With DFT (LDA), we obtain for SnGe2C [P3m1] a density of states within about 0.2 eV of the Fermi level of 0.448 states/eV per atom and a mean Fermi velocity of 6.019 10⁵ m/s. Calculations on Li2 Nb1 O6 Sb1 [No. 146] (R3 atomic arrangement with 77% mixed pairs) with SevenNet-0 (machine-learned potential) yield a volume of 11.1 Å³/atom. Calculations on a sheet of S1 Se1 W1 with DFT-PBEsol yield a lattice constant a of 3.209 Å, a lattice constant b of 5.550 Å, a mean distance to the nearest neighbour of 2.438 Å, a height between the outermost atoms of 3.386 Å, a shortest distance from W to its first shell of neighbours of 2.394 Å and a longest distance from W to its first shell of neighbours of 2.527 Å. With DFT-PBE, we obtain for Cs2RbGe3I9 [P-3m1] a density of 4.417 g/cm³, a mean distance to the nearest neighbour of 3.239 Å, a lattice constant a of 8.467 Å, a lattice constant c of 10.36 Å and a mean distance from the Ge site to its 6 nearest neighbours of 2.993 Å. With DFT-PBEsol, we obtain for Ca5CdO6 [Cm] (+1.5% uniaxial strain along [100], other dimensions held) a computed band gap of 2.32 eV. Calculations on Hf2 N7 Ti5 [No. 71] (-1.2% (001) biaxial strain) with DFT-PBEsol yield a longest distance from Hf to its first shell of neighbours of 2.241 Å and a strain normal to the (001) plane of 0.819 %. With PET-OMat-S (machine-learned potential), we obtain for Nb4WCN4 [R3m] a bulk modulus of 293 GPa. With DFT-PBE, we obtain for Cd1 Se2 Zn1 [No. 160] (remark: doubtful) a mean electronic relative permittivity of 7.980 and a long-wavelength refractive index (mean over directions) of 2.825. With EAM (force field), we obtain for cubic Laves phase ZrMo2 (remark: without LO-TO splitting) a highest zone-center phonon of 312 cm-1. Calculations on zinc blende BeSe with revPBE+D3(BJ) yield an energy relative to the wurtzite structure of -7.71 meV/atom. With DFT-PBE, we obtain for Ca1 La1 Ni2 S6 [No. 225] a volume of 18.9 Å³/atom. With GFN1-xTB (tight binding), we obtain for Co4 Ge1 Si3 [No. 146] a volume of 11.6 Å³/atom. Calculations on F6 Li1 Na5 [No. 12] (-1% axial strain in the [100] direction) with DFT-PBEsol yield a volume of 11.7 Å³/atom. Calculations on Ge1 Ni1 Pt1 Si1 [No. 26] with DFT-PBEsol yield a volume of 14.0 Å³/atom. With PET-MAD-S 1.6 (machine-learned potential), we obtain for MgS2 [R-3m] (started as R-3m) a formation energy of -1.05 eV/atom. Calculations on Cu [Fm-3m] (at 1.5 GPa) with BLYP yield a volume of 12.3 Å³/atom. Experiment gives Cu (Fm-3m) at ambient pressure a volume of 11.81 Å³/atom (diffraction). Calculations on GaN [P63/mmc] with GFN1-xTB (tight binding) yield an energy relative to the wurtzite structure of 429.8 meV/atom. Calculations on cubic LaAlO3 [No. 221] (+1.6% (001) biaxial strain) with PBEsol+D3(BJ) yield an energy relative to the unstrained cell of 6.913 meV/atom and a mean in-plane stress, positive in tension of 6.327 GPa. With DFT-PBEsol, we obtain for Li2PdIn [F-43m] (on the lattice of Li2PdAl) (remark: doubtful) a density of states within about 0.2 eV of the Fermi level of 0.332 states/eV per atom and a mean Fermi velocity of 9.515 10⁵ m/s. With rev-vdW-DF2, we obtain for WIrAl3 [I4mm] (remark: doubtful: it includes the strain energy of another functional's geometry) a formation energy of -0.30 eV/atom. With DFT-PBEsol, we obtain for La3 Ni4 Si4 [No. 71] a density of states within about 0.4 eV of the Fermi level of 0.796 states/eV per atom. With DFT (LDA), we obtain for Hg3Zn5S8 [Pm] (+3% uniaxial strain along [010], other dimensions held) a mean distance to the nearest neighbour of 2.353 Å, a shortest distance from Hg to its first shell of neighbours of 2.507 Å and a longest distance from Hg to its first shell of neighbours of 2.534 Å. Calculations on AgCuAl2 [P-6m2] (-1.5% biaxial strain in the (0001) plane) with PET-MAD-S 1.6 (machine-learned potential) yield an energy relative to the unstrained cell of 3.779 meV/atom and a mean in-plane stress, positive in tension of -2.790 GPa. With revTPSS, we obtain for Nb3 S7 Se1 W1 [No. 156] (+1% (0001) biaxial strain) (remark: doubtful) a density of states within about 0.4 eV of the Fermi level of 0.526 states/eV per atom. Calculations on Cd3 Pb1 Se4 [No. 8] (+1.2% (100) biaxial strain) with PW91 (remark: doubtful: the k-points may have missed a band edge, or a crossing of bands) yield an electron effective mass of 0.30 m_e. Calculations on Cu1 Ni1 [No. 59] with RPBE (remark: doubtful) yield a density of states within about 0.4 eV of the Fermi level of 1.027 states/eV per atom, a spin polarisation near the Fermi level of -44.10 % and an energy relative to the P-6m2 order of 5.663 meV/atom. With r2SCAN+rVV10, we obtain for zinc blende HgTe a longitudinal speed of sound in a polycrystal of 2.786 km/s, a transverse speed of sound in a polycrystal of 1.309 km/s and an elastic Debye temperature of 134.2 K. In experiments on it, the longitudinal speed of sound is 2.76 km/s (298 K) and the Debye temperature is 143 K (zincblende, T → 0 limit, from elastic constants, ultrasonic pulse superposition). With DFT-PBE, we obtain for B2 Co1 Ni1 [No. 31] a density of 7.287 g/cm³, a mean distance to the nearest neighbour of 1.955 Å, a lattice constant a of 2.987 Å, a lattice constant b of 5.426 Å, a lattice constant c of 3.916 Å and a mean distance from the Ni site to its 7 nearest neighbours of 2.165 Å. With DFT-r2SCAN, we obtain for Ge3SiO8 [C2] (+0.8% biaxial strain in the (010) plane) a hole mass (harmonic mean over directions) of 2.967 m_e. Calculations on Au1 Ga1 Sc1 [No. 186] (+1.6% (0001) biaxial strain) with DFT (LDA) yield a computed band gap of 0.00 eV. With DFT-PBEsol, we obtain for Li1 Na1 Se1 [No. 129] a computed smallest direct gap of 2.440 eV. With PET-OMat-S (machine-learned potential), we obtain for C2 N2 Nb1 Ta3 [No. 156] a shear modulus (Hill average) of 39.39 GPa, a Young's modulus (Hill average) of 111.6 GPa, an elastic constant C11 of 267.4 GPa, an elastic constant C12 of 177.6 GPa, an elastic constant C13 of 202.5 GPa and an elastic constant C33 of 325.0 GPa.